First-principles data

formula & space group & case & measured & functional & remark & result \\
\hline
Hf2ZrNbO8 & Pmm2 & -0.75% uniaxial strain along [100] & - & PBE & - & energy relative to the unstrained cell 0.490 meV/atom; uniaxial stress, positive in tension -1.804 GPa \\
O6Pb2TiZr & P4mm, tetragonal & ε_biax = -3% in the (100) plane & - & rev-vdW-DF2 & - & volume 13.4 Å³ per atom \\
NdIr3B2 & P6/mmm & +2.4% uniaxial strain along [11-20] & - & MACE-MPA-0 (machine-learned potential) & - & energy relative to the unstrained cell 7.415 meV/atom; uniaxial stress, positive in tension 6.974 GPa \\
Hf2LaO7Y & Imma, orthorhombic & ε_biax = -1% in the (100) plane & - & PBEsol & - & lattice constant a 7.507 Å; lattice constant b 7.376 Å; lattice constant c 10.45 Å; density 8.000 g/cm³; mean distance to the nearest neighbour 2.108 Å; shortest distance from O to its first shell of neighbours 2.048 Å \\
AgBr & Fm-3m & on the lattice of AgCl & unstrained AgBr (Fm-3m): highest zone-centre phonon = 79 cm⁻¹ (290 K, far-infrared reflection) & revPBE+D3(BJ) & without LO-TO splitting & top optical phonon 138 cm⁻¹ \\
TaCuAl10 & R-3 & +2% uniaxial strain along [0001] & - & PET-OMat-S (machine-learned potential) & - & volume 16.2 Å³ per atom \\
InGaPAs & Pm & +1.2% biaxial strain in the (100) plane & - & optB88-vdW & - & volume 25.6 Å³ per atom \\
Ge & Im-3m & at 0.5 GPa & - & PBE & - & density of states at the Fermi level 0.516 states/eV per atom; mean Fermi velocity 15.59 10⁵ m/s; elastic constant C11 46.57 GPa; elastic constant C12 76.41 GPa; elastic constant C44 16.63 GPa \\
NaMgSb & P4/nmm & - & - & r2SCAN & - & calculated band gap 1.47 eV \\
Be3S2Te2Zn & R3m, rhombohedral & - & - & r2SCAN & - & calculated smallest direct gap 2.137 eV \\
Sr2HfGeO6 & Fm-3m & - & - & r2SCAN & - & hole mass (harmonic mean over directions) 1.166 m_e \\
NbO4W & Cmmm, orthorhombic & - & - & PET-OMAD-S (machine-learned potential) & - & bulk modulus 263 GPa \\